Within r2SCAN meta-GGA, Na$_2$RbSbSeS$_3$ (Cm) (remark: without LO-TO splitting) is found to have a highest Γ-point phonon frequency of 376 cm^-1.
NaGeO$_6$I (P312) (biaxially strained by -2% in the (0001) plane) was studied in PET-OMat-S (machine-learned potential) (remark: without LO-TO splitting), where its highest Γ-point phonon frequency equals 689 cm^-1.
Within r2SCAN meta-GGA, silver aluminate (P6$_3$/mmc) (remark: without LO-TO splitting) is found to have a highest Γ-point phonon frequency of 807 cm^-1. As measured, AgAlO2 (3-layer polytype, R-3m) has a highest zone-centre phonon of 711 cm⁻¹ (powder, Raman).
Within CHGNet 0.3.0+D3(BJ) (machine-learned potential), SeO2 (P42/mbc) (remark: without LO-TO splitting) is found to have a highest Γ-point phonon frequency of 824 cm^-1.
Within HSE06 hybrid DFT, ordered Cd$_{0.25}$Zn$_{0.75}$Se$_{0.5}$Te$_{0.5}$ (Cm) (+3.6% (001) biaxial strain, out-of-plane dimension fixed) (remark: without LO-TO splitting) is found to have a highest Γ-point phonon frequency of 181 cm^-1.
Within PET-MAD-S 1.6 (machine-learned potential), LaScPtSi2 (I-4m2) (remark: without LO-TO splitting) is found to have a highest Γ-point phonon frequency of 366 cm^-1.
Within DFT (PBEsol), Ga$_3$BP$_4$ (R3m) (-2% [0001] uniaxial strain) (remark: without LO-TO splitting) is found to have a highest Γ-point phonon frequency of 738 cm^-1.
ordered Sr$_{0.25}$Ba$_{0.75}$S (P4/mmm) was studied in PET-OMat-S (machine-learned potential) (remark: without LO-TO splitting), where its highest Γ-point phonon frequency equals 242 cm^-1.
CdCaAsCl (R$\bar{3}$m) was studied in r2SCAN+D3(BJ) (remark: without LO-TO splitting), where its highest Γ-point phonon frequency equals 248 cm^-1.
Ta$_6$CN$_5$ (Amm2) was studied in PET-MAD-S 1.6 (machine-learned potential) (remark: without LO-TO splitting), where its highest Γ-point phonon frequency equals 736 cm^-1.
AlNiRuNb (I$\bar{4}$m2) (P = 2 GPa) was studied in HSE06 hybrid DFT (remark: without LO-TO splitting), where its highest Γ-point phonon frequency equals 347 cm^-1.
RbLi2SeCl (I4mm) was studied in PET-OMAD-S (machine-learned potential) (remark: without LO-TO splitting), where its highest Γ-point phonon frequency equals 417 cm^-1.